DFT results

At the r²SCAN level, ordered Mg0.2Zn0.8O in Imm2 (uniaxially strained by -1.2% along [010]) shows a longest O bond length in the first coordination shell of 1.978 Å and a mean ε_trans of 0.440 %.

According to PBEsol, CaBa2B2O6 in C2/m (-1% (001) biaxial strain) has an atomic volume of 13.5 Å^3/atom. Experimentally, unstrained CaBa2B2O6 (C2/m) has a volume of 13.76 Å³/atom (diffraction).

At the MACE-MPA-0 (machine-learned potential) level, Ge3ZrPtS7 in I4mm shows a wavenumber of the lowest-lying optical phonon at the Brillouin zone centre (negative if imaginary) of -147.1 cm-1.

According to PET-OMAD-S (machine-learned potential), Pb2TiSnO6 in P4/mmm has an atomic volume of 12.8 Å^3/atom.

According to PET-OMAD-S (machine-learned potential), AlBiPAs in P3m1 (remark: without LO-TO splitting) has an ω_max(Γ) of 364 cm-1.

According to PBEsol, MoTaC2 in P-3m1 has an atomic volume of 10.9 Å^3/atom.

At the revPBE level, CoPb2TeO6 in Fm-3m (remark: not the ground state) shows a D(E) averaged from about 0.2 eV below to about 0.2 eV above E_F of 0.720 states/eV per atom, a spin polarisation of the electronic states near the Fermi level of -98.01 % and a highest spin moment of any atom of 2.541 μB. Experimentally, CoPb2TeO6 (monoclinic ordered double perovskite, P21/c) has an ordered moment of 2.43 μB (for Co, 5 K, neutron powder diffraction).

According to PBEsol, ordered Sn0.5Ge0.5O2 in Pnc2 (-1.5% (001) biaxial strain) has a m_e* of 0.20 m_e.